First-principles data

Compound, Symmetry, System, observed, Method, Remark, Bulk modulus K [GPa]
Hg5Se2Te3, I-4m2, -, -, Stillinger-Weber (force field), -, 46
NbN, P63mc, -, "NbN (hexagonal epsilon-NbN, P63/mmc): bulk modulus = 373.3 GPa (ceramic, 300 K, ultrasonic interferometry)", r2SCAN, -, 239
gamma′-Co3Nb, -, -, -, PBEsol, -, 263
CoCaCr4O8, F-43m, -, -, rigid-ion Morse (force field), not the ground state, 171
RbF, "Fm-3m, No. 225", on the lattice of CsF, "unstrained RbF (rocksalt, Fm-3m): bulk modulus = 26.2 GPa (293 K)", MACE-MPA-0+D3(BJ) (machine-learned potential), -, 9
ordered In0.4Ga0.6P, "C2, No. 5", on the lattice of In2Ga3As5, -, SevenNet-l3i5 (machine-learned potential), -, 38
SrK3, "Pm-3m, No. 221", -, -, MACE-MPA-0 (machine-learned potential), -, 4
fcc Ti, -, -, "Ti (P63/mmc): bulk modulus = 108 GPa (polycrystal, annealed, commercial purity)", rev-vdW-DF2, -, 113
MoAs, I41md, on the lattice of NbAs, -, PBEsol, -, 141
Zn4SnSSe4, "C2/m, No. 12", -, -, PET-OMat-S (machine-learned potential), -, 41
Sn2Ag5Hf, "Pmm2, No. 25", -, -, MACE-MPA-0 (machine-learned potential), -, 80
ZnTe, R3m, -, ZnTe (F-43m): bulk modulus = 51 GPa, LDA, -, 56